Computed values

HSE predicts that Heusler CeAu₂In has a density of states within about 0.2 eV of the Fermi level of 0.324 states/eV per atom, a spin polarisation near the Fermi level of -3.69 % and a largest spin moment on one atom of 0.958 μB.
r2SCAN+SOC gives SrPd₂Si₂ (space group P4/nmm) a density of states within about 0.2 eV of the Fermi level of 0.424 states/eV per atom.
r²SCAN gives Co₇Al (space group Fm3̄m) (biaxial ε∥ = +2.25%, (001) plane) a density of states within about 0.2 eV of the Fermi level of 0.615 states/eV per atom, a spin polarisation near the Fermi level of -56.17 % and a largest spin moment on one atom of 1.912 μB.
r2SCAN+rVV10 gives LaPdCuZn (space group R3m) (biaxial ε∥ = -1.5%, (0001) plane) a density of states within about 0.2 eV of the Fermi level of 0.581 states/eV per atom, a mean Fermi velocity of 5.167 10⁵ m/s, an energy relative to the unstrained cell of 3.805 meV/atom and a mean in-plane stress, positive in tension of -2.047 GPa.
r2SCAN+rVV10 gives Cu₂Se₃ (space group Cmcm) a density of states within about 0.2 eV of the Fermi level of 0.486 states/eV per atom.
r²SCAN gives Ag8Ni (space group I4/mmm) (-1.5% biaxial strain in the (001) plane) a density of states within about 0.2 eV of the Fermi level of 0.315 states/eV per atom, an energy relative to the unstrained cell of 1.669 meV/atom and a mean in-plane stress, positive in tension of -0.824 GPa.
r²SCAN gives LaZr₂Si (space group Cmcm) a density of states within about 0.2 eV of the Fermi level of 1.179 states/eV per atom.
OFR2 predicts that CuClI (space group P1̄) has a density of states within about 0.2 eV of the Fermi level of 0.586 states/eV per atom.
r²SCAN predicts that MoRh6Ga (space group P4/mmm) (+2.4% uniaxial strain along [100], other dimensions held) has a density of states within about 0.2 eV of the Fermi level of 0.635 states/eV per atom and a uniaxial stress, positive in tension of 9.975 GPa.
optB86b-vdW predicts that TaAu₆Sb (space group P4/mmm) (lattice parameters set to TaPd₆Sb values) has a density of states within about 0.2 eV of the Fermi level of 0.620 states/eV per atom.
r²SCAN gives ZrHf₄Co (space group P4/mmm) ([001] axis strained uniaxially by -1.2%) a density of states within about 0.2 eV of the Fermi level of 1.034 states/eV per atom, an energy relative to the unstrained cell of 0.401 meV/atom and a uniaxial stress, positive in tension of -0.917 GPa.
HLE17 predicts that ZnSnBi2 (space group Fm-3m) has a density of states within about 0.2 eV of the Fermi level of 0.607 states/eV per atom and a mean Fermi velocity of 8.241 10⁵ m/s.
GGA-PBEsol predicts that Sc₅Rh₄Cu (space group P4/mmm) (lattice parameters set to Sc₅Co₄Cu values) has a density of states within about 0.2 eV of the Fermi level of 0.419 states/eV per atom.
WC predicts that MgZrPd₂ (space group P6₃/mmc) has a density of states within about 0.2 eV of the Fermi level of 0.640 states/eV per atom.
GGA-PBEsol predicts that Tl₂NbBr₂I₄ (space group I4/mmm) has a density of states within about 0.2 eV of the Fermi level of 0.833 states/eV per atom.
WC gives L10 FeNi (space group P4/mmm) (-1.2% uniaxial strain along [001]) a density of states within about 0.2 eV of the Fermi level of 0.641 states/eV per atom, a mean Fermi velocity of 4.430 10⁵ m/s, a spin polarisation near the Fermi level of -30.17 % and a largest spin moment on one atom of 2.562 μB. As measured, unstrained FeNi (alloy, Fm-3m) has an ordered moment of 2.6 μB (for Fe, neutron diffuse scattering).
optB86b-vdW gives a 2D sheet of VPtSe₂Te₂ a density of states within about 0.2 eV of the Fermi level of 0.554 states/eV per atom, a spin polarisation near the Fermi level of 44.75 % and a largest spin moment on one atom of 0.858 μB.
GGA-PBEsol gives rock-salt YSe ([001] axis strained uniaxially by -1.6%) a density of states within about 0.2 eV of the Fermi level of 0.476 states/eV per atom, a mean Fermi velocity of 8.626 10⁵ m/s, an energy relative to the unstrained cell of 4.185 meV/atom and a uniaxial stress, positive in tension of -3.662 GPa.
BEEF-vdW gives Ni₃Al (space group Cmmm) a density of states within about 0.2 eV of the Fermi level of 0.942 states/eV per atom, a shear modulus (Hill average) of 60.36 GPa, a Young's modulus (Hill average) of 162.0 GPa, an energy relative to the Pm-3m structure of 63.81 meV/atom, a Poisson's ratio (Hill average) of 0.342 and a longitudinal speed of sound in a polycrystal of 5.866 km/s. When Ni3Al (Pm-3m) is measured, the Poisson's ratio is 0.305 (polycrystal, 298 K). When Ni3Al (cubic L12, Pm-3m) is measured, the Young's modulus is 203.1 GPa (ceramic, 300 K). When Ni3Al (γ', Pm-3m) is measured, the shear modulus is 77 GPa (polycrystalline average).
r²SCAN predicts that ordered SnS₀.₅Se₀.₅ (space group P4̄m2) has a density of states within about 0.2 eV of the Fermi level of 0.558 states/eV per atom and a mean Fermi velocity of 5.090 10⁵ m/s.
GGA-PBEsol gives Zr₃NiGe₂Si₂ (space group Pmm2) a density of states within about 0.2 eV of the Fermi level of 0.389 states/eV per atom.
GGA-PBEsol gives CoMn (space group Pnma) a density of states within about 0.2 eV of the Fermi level of 1.084 states/eV per atom, a shear modulus (Hill average) of 177.8 GPa, a Young's modulus (Hill average) of 447.9 GPa, a Poisson's ratio (Hill average) of 0.260, a longitudinal speed of sound in a polycrystal of 7.614 km/s and a transverse speed of sound in a polycrystal of 4.339 km/s.
GGA-PBEsol predicts that Fe₂Ir₂Pd₃ (space group R3m) has a density of states within about 0.2 eV of the Fermi level of 1.149 states/eV per atom, a spin polarisation near the Fermi level of 10.92 % and a largest spin moment on one atom of 2.708 μB.
WC gives BaScB₂O₆ (space group R3̄) a density of states within about 0.2 eV of the Fermi level of 0.504 states/eV per atom.